First-principles data

Within r2SCAN, intermetallic PdAuAgIn (Pmmm, No. 47) (keeping the PdAuCuIn lattice) is found to have an electron-phonon coupling strength λ of 0.274 and an electron mean free path (EMFP) at 300 K of 17.05 nm.
dihafnium nitride (Hf₂N) (Pnnm, No. 58) was studied in PBEsol, where its electron-phonon coupling strength λ equals 0.391 and its electron mean free path (EMFP) at 300 K equals 5.865 nm.
Within PBEsol, ZrSi (Fm-3m) is found to have an electron-phonon coupling strength λ of 0.241 and an electron mean free path (EMFP) at 300 K of 12.70 nm.
Within r2SCAN, intermetallic MoRu₇ (Cmm2, No. 35) is found to have an electron-phonon coupling strength λ of 0.536 and an electron mean free path (EMFP) at 300 K of 5.856 nm.
intermetallic ScAgZn₂ (Fm3̄m, No. 225) was studied in PBEsol, where its electron-phonon coupling strength λ equals 0.373 and its electron mean free path (EMFP) at 300 K equals 7.310 nm.
NbW (Cmmm) was studied in r2SCAN, where its electron-phonon coupling strength λ equals 0.299 and its electron mean free path (EMFP) at 300 K equals 14.10 nm.
hexagonal titanium diboride was studied in PBEsol, where its electron-phonon coupling strength λ equals 0.115 and its electron mean free path (EMFP) at 300 K equals 40.69 nm.
intermetallic NiCu₂Al₃ (Cmmm, No. 65) (keeping the PtCu₂Al₃ lattice) was studied in PBEsol, where its electron-phonon coupling strength λ equals 0.399 and its electron mean free path (EMFP) at 300 K equals 14.63 nm.
Within r2SCAN, titanium(II) selenide (TiSe) (Pm3̄m, No. 221) is found to have an electron-phonon coupling strength λ of 0.414 and an electron mean free path (EMFP) at 300 K of 6.323 nm.
delafossite PdCoO2 (R-3m) (+2.4% shear strain between [11-20] and [1-100]) was studied in PBEsol, where its electron-phonon coupling strength λ equals 0.053 and its electron mean free path (EMFP) at 300 K equals 47.73 nm.
In the lab, TiNbTaN3 (alloy, Fm-3m) shows an electron–phonon coupling constant of 0.61 (by McMillan's formula, McMillan formula from Tc and calorimetric Debye temperature). titanium niobium tantalum nitride (TiNbTaN₃) (Cm, No. 8) was studied in r2SCAN, where its electron-phonon coupling strength λ equals 0.423 and its electron mean free path (EMFP) at 300 K equals 3.380 nm.
Y2PtCu (Amm2) was studied in r2SCAN, where its electron-phonon coupling strength λ equals 0.291 and its electron mean free path (EMFP) at 300 K equals 8.266 nm.
intermetallic YMgAl (Imma, No. 74) was studied in PBEsol, where its electron-phonon coupling strength λ equals 0.395 and its electron mean free path (EMFP) at 300 K equals 4.870 nm.
intermetallic CaMg (Pm3̄m, No. 221) was studied in PBEsol, where its electron-phonon coupling strength λ equals 0.258 and its electron mean free path (EMFP) at 300 K equals 12.33 nm.
intermetallic PtCu₃ (Cmmm, No. 65) (keeping the PtPd₃ lattice) was studied in r2SCAN, where its electron-phonon coupling strength λ equals 0.278 and its electron mean free path (EMFP) at 300 K equals 12.43 nm.
intermetallic NbRuCu₄ (F4̄3m, No. 216) was studied in r2SCAN, where its electron-phonon coupling strength λ equals 0.233 and its electron mean free path (EMFP) at 300 K equals 6.995 nm.
Within r2SCAN, TaTiMo2P4 (Pmm2) is found to have an electron-phonon coupling strength λ of 0.202 and an electron mean free path (EMFP) at 300 K of 9.981 nm.
CuAsTe (Pmn2₁, No. 31) was studied in r2SCAN, where its electron-phonon coupling strength λ equals 0.465 and its electron mean free path (EMFP) at 300 K equals 6.075 nm.
Within PBEsol, NbTiMo2 (F-43m) (on the lattice of NbWMo2) is found to have an electron-phonon coupling strength λ of 0.582 and an electron mean free path (EMFP) at 300 K of 5.012 nm.
Within r2SCAN, lutetium rhodium antimonide (Lu₂Rh₂Sb) (Immm, No. 71) is found to have an electron-phonon coupling strength λ of 0.369 and an electron mean free path (EMFP) at 300 K of 6.649 nm.
Within PBEsol, intermetallic NbW₂ (Cmme, No. 67) is found to have an electron-phonon coupling strength λ of 0.256 and an electron mean free path (EMFP) at 300 K of 15.37 nm.
intermetallic BaYPd₂Al₄ (Amm2, No. 38) was studied in r2SCAN, where its electron-phonon coupling strength λ equals 0.589 and its electron mean free path (EMFP) at 300 K equals 4.306 nm.
Mo2B3 (Imm2) was studied in r2SCAN, where its electron-phonon coupling strength λ equals 0.499 and its electron mean free path (EMFP) at 300 K equals 6.988 nm.
intermetallic Ti₃Zr (Cmmm, No. 65) was studied in PBEsol (remark: doubtful), where its electron-phonon coupling strength λ equals 1.575 and its electron mean free path (EMFP) at 300 K equals 1.231 nm.
nickel copper arsenide (NiCuAs) (F4̄3m, No. 216) was studied in PBEsol (remark: doubtful), where its electron-phonon coupling strength λ equals 1.131 and its electron mean free path (EMFP) at 300 K equals 2.468 nm.